{"formula": "Pd₃Na₂Se₄", "sg": "Fddd", "xc": "PET-OMAD-S (machine-learned potential)", "minimum optical phonon frequency ω_min at the Γ point (imaginary modes negative) [cm^-1]": 23.47}
{"formula": "ZnGeN2", "sg": "R-3m", "xc": "DFT (PBE)", "computed direct gap Eg,dir [eV]": 0.947, "experimental value": "ZnGeN2 (Pna21): band gap 3.2 eV (powder, diffuse reflectance at room temperature)"}
{"formula": "PdPt", "sg": "Fd-3m", "xc": "DFT (PBE)", "computed energy gap [eV]": 0.00}
{"formula": "NbHf₂Mg", "sg": "Pmm2", "xc": "DFT (PBE)", "atomic volume [Å3/atom]": 21.1}